Ta7AlC8 (Fm-3m) was studied in r²SCAN, where its cell volume per atom equals 10.9 Å³ per atom.
Within r²SCAN, LiBaMgAlSiN4 (I-4) is found to have a cell volume per atom of 12.3 Å³ per atom.
Within r2SCAN+rVV10, Cd4BeS5 (I-4) is found to have a cell volume per atom of 22.4 Å³ per atom.
La2BeB7 (P4bm) was studied in r²SCAN, where its cell volume per atom equals 11.8 Å³ per atom.
Within HSE06, Li2ZnGeS4 (Pc) is found to have a cell volume per atom of 20.2 Å³ per atom. Experiment gives Li2ZnGeS4 (Pc) a volume of 19.84 Å³/atom (296 K, diffraction).
Within r2SCAN+rVV10, Cd6Zn(SH)S6Cl (Pmn2_1) is found to have a cell volume per atom of 23.5 Å³ per atom.
Ti5Ta2Ir2C6 (R-3m) was studied in r²SCAN, where its cell volume per atom equals 11.4 Å³ per atom.
Na2SiO3 (Cmc2_1) was studied in r²SCAN, where its cell volume per atom equals 12.7 Å³ per atom. As measured, it has a volume of 12.58 Å³/atom (diffraction).